Calculated properties

Within DFT-PBEsol, Sr2SnTiO6 in Pmm2 is found to have a lattice parameter a of 3.987 Å, a cell length b of 7.931 Å, a c of 4.012 Å, a density of 5.731 g cm⁻³ and a mean NN distance of 2.095 Å.

Within SevenNet-0 (machine-learned potential), Pd2Si in Fm-3m is found to have a lowest optical-branch frequency at the BZ center (negative for an imaginary mode) of 168.0 cm-1.

Rb2GeS3 in C2/m was studied in HSE06@PBE, where its calculated lowest direct bandgap equals 3.401 eV.

Within DFT (r2SCAN), PbZnTe₂ in No. 166 (remark: doubtful: it includes the strain energy of another functional's geometry) is found to have a ΔHf of -0.32 eV/atom.

Within vdW-DF-cx, LiPt₆Pd in No. 123 (uniaxially strained by -3% along [001]) is found to have a D(E) averaged from about 0.2 eV below to about 0.2 eV above EF of 1.055 states/eV per atom.

CoZn in No. 187 (+2.25% equibiaxial strain in (0001)) was studied in CHGNet 0.3.0 (machine-learned potential), where its lowest optical-branch frequency at the BZ center (negative for an imaginary mode) equals 126.4 cm-1.

Within DFT-PBE, SrMn₉Ge₂ in No. 141 is found to have a ΔHf of 0.15 eV/atom.

GeSi₅C₆ in No. 156 was studied in DFT (r2SCAN), where its density equals 3.727 g cm⁻³, its mean NN distance equals 1.892 Å, its lattice parameter a equals 3.103 Å, its c equals 15.23 Å and its mean Ge-site bond distance (CN = 4) equals 1.941 Å.

Within PBE+D3(BJ), berndtite (tin disulfide) in No. 164 (-0.8% equibiaxial strain in (0001)) is found to have a lowest optical-branch frequency at the BZ center (negative for an imaginary mode) of 202.7 cm-1 and an average ε∞ of 7.953. Measurements on unstrained SnS2 (P-3m1) find an electronic permittivity of 5.7 (along c).

Within DFT-PBE, CoP3 in Im-3 (-0.75% biaxial strain in the (111) plane) is found to have a cell volume per atom of 14.2 Å³ per atom. As measured, unstrained CoP3 (Im-3) has a volume of 14.33 Å³/atom (diffraction).

Cr3NaN in P-4m2 was studied in DFT (r2SCAN), where its cell volume per atom equals 14.3 Å³ per atom.

BaCaNb₂O₆ in No. 123 was studied in DFT-PBE (remark: doubtful: it includes the strain energy of another functional's geometry), where its ΔHf equals -2.76 eV/atom.

Within DFT-PBEsol, Rb₂MnF₄ (rubidium tetrafluoromanganate(II)) in No. 139 (+1.5% equibiaxial strain in (001)) is found to have a maximum local spin moment of 4.491 μ_B, a strain energy per atom of 1.311 meV atom⁻¹ and a half-trace of the in-plane stress tensor (compression negative) of 1.072 GPa.

Fe₃NiB₂ in No. 42 (+3.6% shear, axes [100] and [010]) was studied in DFT-PBE, where its D(E) averaged from about 0.2 eV below to about 0.2 eV above EF equals 0.590 states/eV per atom, its near-EF spin polarization equals -13.78 % and its maximum local spin moment equals 2.159 μ_B.

rock-salt tantalum carbide in No. 225 was studied in CHGNet 0.3.0 (machine-learned potential), where its Hill shear modulus equals 55.42 GPa, its Young's modulus E in the Hill approximation equals 155.6 GPa, its second-order elastic constant C11 equals 356.3 GPa, its second-order elastic constant C12 equals 224.6 GPa, its second-order elastic constant C44 equals 49.39 GPa and its Poisson's ratio νH in the Hill approximation equals 0.404. When TaC (Fm-3m) is measured, the shear modulus is 220 GPa (B1, 300 K), the Young's modulus is 550 GPa, the C11 is 550 GPa (B1, single crystal, neutron data), the C12 is 150 GPa (B1, single crystal, neutron data), the C44 is 190 GPa (B1, single crystal, neutron data) and the Poisson's ratio is 0.24 (experiment of Brown et al. 1966).

NbZr₂O₆ in No. 71 (-0.8% equibiaxial strain in (001)) was studied in PET-MAD-S 1.6 (machine-learned potential), where its strain energy per atom equals 2.052 meV atom⁻¹ and its half-trace of the in-plane stress tensor (compression negative) equals -3.929 GPa.